Simulation summary

Formula & Space group & observed & Theory & Result \\
\hline
intermetallic SrY₃Al₈ & R3m & - & DFT-r2SCAN & shear modulus G 56.9 GPa; Young modulus 136 GPa; Poisson's coefficient ν 0.20; ρ_calc 3.78 g/cm³; bulk modulus −V(∂P/∂V) 75.4 GPa; universal anisotropy factor AU 0.05 \\
beta-Si₃N₄ & P6₃/m & refractive index 2.11 (β, at 589 nm, greatest principal value, depends strongly on additives or impurities), electronic permittivity 4 & r²SCAN shifted to the HSE06 gap & long-wavelength refractive index 1.95; electronic contribution to the dielectric constant 3.82; refractive index at 589 nm 1.98; long-wavelength birefringence 0.014; double refraction for 589 nm light 0.014; Abbe number (νd) 55 \\